PbBiO2Cl (space group Cmcm) was studied in HSEsol, where its calculated direct band gap equals 3.00 eV. Measurements on it find an optical gap of 2.45 eV (at an unstated temperature, by diffuse reflectance, on a powder).
Within PBEsol, B20 RuGe (space group No. 198) is found to have a calculated direct band gap of 0.25 eV. Measurements on RuGe (P213) find a band gap of 0.15 eV (B20 cubic, ceramic, electrical resistivity).
CsGdHgSe₃ (space group No. 63) (on the r2SCAN+rVV10 structure) was studied in CAM-B3LYP, where its calculated direct band gap equals 4.86 eV. When CsGdHgSe3 (Cmcm) is measured, the band gap is 2.54 eV (orthorhombic, single crystal, (010) face).
Within PBE0, Cs₂MgSn₃Se₈ (space group No. 19) (on the r2SCAN+rVV10 structure) is found to have a calculated direct band gap of 2.81 eV. When Cs2MgSn3Se8 (P212121) is measured, the band gap is 1.92 eV (orthorhombic).
Within rVV10, WOF₄ (space group No. 2) is found to have a calculated direct band gap of 4.20 eV.
Within r²SCAN0, Zn₂In₂S₅ (space group No. 160) is found to have a calculated direct band gap of 1.66 eV. In the lab, Zn2In2S5 (R3m) shows a band gap of 2.62 eV (IIIa, 300 K, direct, E perpendicular to c, reflection).
Within G0W0 from HSE06, rock-salt RbI (space group No. 225) (on the r2SCAN+rVV10 structure) is found to have a calculated direct band gap of 6.63 eV. Measurements on it find a band gap of 6.3 eV (rock salt, mostly low-temperature values).
Within an optimally tuned hybrid with spin-orbit coupling, LiBaB₉O₁₅ (space group No. 167) (on the r2SCAN structure) is found to have a calculated direct band gap of 9.62 eV.
Within r²SCAN+rVV10, corrected for spin-orbit coupling, BiCdO2Cl (space group P21/m) is found to have a calculated direct band gap of 3.49 eV.
cubic CdTe was studied in vdW-DF2, where its calculated direct band gap equals 0.08 eV. Experimentally, it has a band gap of 1.5 eV (sphalerite, at Γ).
Within B3LYP, Rb2ZrF6 (space group P-3m1) is found to have a calculated direct band gap of 9.32 eV.
kyawthuite (BiSbO4) (space group C2/c) was studied in HSE06, corrected for spin-orbit coupling, where its calculated direct band gap equals 4.17 eV.
Within r2SCAN, Er₂CdS₄ (space group No. 227) (remark: 4f levels left out) is found to have a calculated direct band gap of 1.58 eV. In experiments on it, the band gap is 1.8 eV (spinel).
cubic perovskite CsCaCl₃ (space group No. 221) (on the r2SCAN+rVV10 structure) was studied in G0W0 from r²SCAN, where its calculated direct band gap equals 8.80 eV.
Within r²SCAN0, BaCoF₄ (space group No. 36) is found to have a calculated direct band gap of 6.78 eV.
Within r²SCAN+D4, TbFeO3 (space group Pnma) (remark: 4f levels left out) is found to have a calculated direct band gap of 1.63 eV.